{"formula": "beta-Zn2V2O7", "sg": "C2/m", "case": "(110) surface, 15.1 Å film", "xc": "DFT (r2SCAN)", "mean distance to the nearest neighbour [Å]": 1.768, "distance between the film's outermost nuclei [Å]": 14.43, "shortest distance between two atoms [Å]": 1.693}
{"formula": "monoclinic ordered Sn0.1Si0.9", "sg": "Cm", "case": "neutral silicon vacancy (site 8 of 9), Sn-rich limit, 30-atom supercell", "xc": "RPBE", "remark": "doubtful: it includes the strain energy of another functional's geometry", "defect formation energy [eV]": 3.47}
{"formula": "rhombohedral carbon (C)", "sg": "R-3m", "case": "2D sheet, 3 monolayers", "xc": "rev-vdW-DF2", "cleavage energy [J/m2]": 0.38}
{"formula": "rutile-type magnesium fluoride", "case": "magnesium-site silver, doped at 1 in 8, biaxially strained by +1.5% in the (001) plane", "xc": "AM05", "net spin moment of the cell [μB]": 1, "largest spin moment on one atom [μB]": 0.559}
{"formula": "rhombohedral ordered Mg0.2Zn0.8O", "sg": "R3m", "case": "zinc-site gallium (site 4 of 4), with 25% gallium", "lab value": "Mg0.2Zn0.8O (wurtzite, P63mc): band gap = 3.58 eV (film, 300 K, UV-Vis transmittance and reflectance)", "xc": "DFT (r2SCAN)", "computed widest gap near the Fermi level [eV]": 0.483, "computed gap between filled and empty levels [eV]": 0.000}
{"formula": "ScNbCo2Sb2", "sg": "R3m", "case": "(11-20) surface, 6.3 Å film", "xc": "DFT-PBE", "remark": "doubtful: it includes the strain energy of another functional's geometry", "surface energy [J/m2]": 1.62}
{"formula": "trigonal MoSeTe", "sg": "P-3m1", "case": "2D sheet, 1L", "xc": "rev-vdW-DF2", "cleavage energy [J/m2]": 0.37}
{"formula": "orthorhombic RuPtO4", "sg": "Cmmm", "case": "neutral oxygen vacancy (next to 1 Pt and 2 Ru), 24-atom simulation cell, with respect to the elemental phases", "xc": "DFT-PBEsol", "defect formation energy [eV]": 2.90}